{"formula": "delta-H3AlO3", "case": "(001) in-plane biaxial strain of -2%", "xc": "PBEsol", "calculated smallest direct gap [eV]": 5.873}
{"formula": "GeC", "sg": "P63/mmc", "xc": "PBE0", "calculated smallest direct gap [eV]": 1.873}
{"formula": "CaH2GeO4", "sg": "I-42d", "case": "at 6 GPa", "xc": "LAK", "calculated smallest direct gap [eV]": 5.408}
{"formula": "ordered Ga0.5Al0.5As0.25P0.75", "sg": "Fmm2", "case": "+1% uniaxial deformation along [010]", "xc": "HSE06@PBE", "calculated smallest direct gap [eV]": 2.176}
{"formula": "Mg2H2O3", "case": "two-dimensional (2D) nanosheet, under an in-plane biaxial strain of +0.75%", "xc": "GLLB-SC", "calculated smallest direct gap [eV]": 7.646}
{"formula": "cubic AlP", "xc": "GW (G₀W₀@PBE)", "calculated smallest direct gap [eV]": 4.370, "experiment": "smallest direct gap 3.62 eV (experimental value from Madelung's handbook)"}
{"formula": "ordered Cd0.75Hg0.25Te", "sg": "Pm", "case": "-1.5% uniaxial deformation along [010]", "xc": "optB88-vdW", "remark": "doubtful: the gap is so narrow that the bands may be crossed or inverted", "calculated smallest direct gap [eV]": 0.113, "experiment": "Cd0.75Hg0.25Te (alloy, F-43m): optical gap 1.15 eV (film, electrodeposited as x = 0.72, annealed at 300 C with Hg loss, optical absorption)"}
{"formula": "Hf3SnO8", "sg": "Cmmm", "xc": "PBE0@PBE", "calculated smallest direct gap [eV]": 4.555}
{"formula": "Ga3PAsSb", "sg": "Cm", "xc": "HSE06", "calculated smallest direct gap [eV]": 1.289}
{"formula": "TlBiS2", "sg": "R-3m", "xc": "RPBE", "calculated smallest direct gap [eV]": 0.708, "experiment": "band gap 0.4 eV"}
{"formula": "SrSc2TiO6", "sg": "Imm2", "case": "at the lattice parameters of BaSc2TiO6", "xc": "HSE06", "calculated smallest direct gap [eV]": 4.706}
{"formula": "GeSi2O6", "sg": "C2", "case": "at the lattice parameters of SnSi2O6", "xc": "PBE", "calculated smallest direct gap [eV]": 4.447}
{"formula": "Sr2SnTiO6", "sg": "Pmm2", "xc": "HSE03", "calculated smallest direct gap [eV]": 4.345}
{"formula": "In2SbCl", "sg": "Pmn21", "case": "+2% uniaxial deformation along [010]", "xc": "HSE06@PBE", "calculated smallest direct gap [eV]": 0.812}
{"formula": "Ti3Si3N8", "sg": "P-6", "xc": "WC", "calculated smallest direct gap [eV]": 2.140}
{"formula": "ordered In0.875Al0.125P0.75As0.25", "sg": "Pm", "xc": "LDA", "calculated smallest direct gap [eV]": 0.528}